Q: What does SevenNet-l3i5 (machine-learned potential) give for FeAsP in P2/m?
A: The lowest zone-center optical phonon frequency (negative if imaginary) is 124.8 cm-1.

Q: What does DD-PBE0 give for Si₂₀H₄₆N₂O₂Zn₂ in No. 2?
A: The calculated direct band gap is 5.474 eV.

Task: estimate the PBEsol result for Al₇As₃Sb₄ in No. 160.
Answer: average volume per atom 27 Å³ per atom

Q: What does r2SCAN give for Mn₃Ge in No. 194 (at a pressure of 12 GPa)?
A: The electronic density of states near the Fermi level (within about 0.2 eV) is 0.667 states/eV per atom, the spin polarisation near the Fermi level is -23.06 % and the maximum spin magnetic moment on a single atom is 1.794 Bohr magnetons.
In the lab, Mn3Ge (P63/mmc) shows an ordered moment of 2.5 μB (for Mn, roughly, at 100 K, by neutron diffraction, on a powder).